vacancy-ordered double perovskite Cs2PtCl6 [Fm-3m], at 3 GPa
functional: PBEsol
remark: without LO-TO splitting
highest zone-center phonon: 344 cm-1
lab value: Cs2PtCl6 (Fm-3m) at ambient pressure: highest zone-centre phonon = 335 cm⁻¹ (powder, Raman)

Rb2NaTcO4 [I-4]
functional: r2SCAN
remark: doubtful
static dielectric constant: 8.1

Cs5AuO2Se [P4/mmm]
functional: r²SCAN+D4
static dielectric constant: 10.9

HfSn2S6 [P-3m1]
functional: rVV10
remark: without LO-TO splitting
highest zone-center phonon: 337 cm-1

Zn5STe4 [I-4m2]
functional: PBEsol
calculated band gap: 1.09 eV

Ca6Se3O2 [C2/m], -0.5% biaxial strain in the (001) plane
functional: PBEsol
volume: 21.9 Å³/atom

Ag2CdVTe4 [I-42m], -1.5% [001] uniaxial strain, lateral dimensions fixed
functional: r2SCAN
magnetic moment: 0.13 μB/atom

Ta3In3Al2 [P-62m]
functional: HSE06
elastic constant C33: 261.3 GPa
elastic constant C44: 88.90 GPa
Poisson's ratio (Hill average): 0.331
longitudinal speed of sound in a polycrystal: 4.343 km/s
transverse speed of sound in a polycrystal: 2.182 km/s
elastic Debye temperature: 274.8 K

Cs2AuCdI [P4/nmm]
functional: HSEsol+SOC
calculated band gap: 0.00 eV

Bi2CrInO6 [R3]
functional: PBEsol
electron effective mass: 0.75 m_e

KCoTe2 [R3m]
functional: PET-OMat-S (machine-learned potential)
elastic constant C44: 16.76 GPa
Poisson's ratio (Hill average): 0.276
longitudinal speed of sound in a polycrystal: 3.389 km/s
transverse speed of sound in a polycrystal: 1.884 km/s
elastic Debye temperature: 208.5 K

Na2ThP2 [P-3m1], +4.5% [0001] uniaxial strain, lateral dimensions fixed
functional: r2SCAN
calculated smallest direct gap: 1.945 eV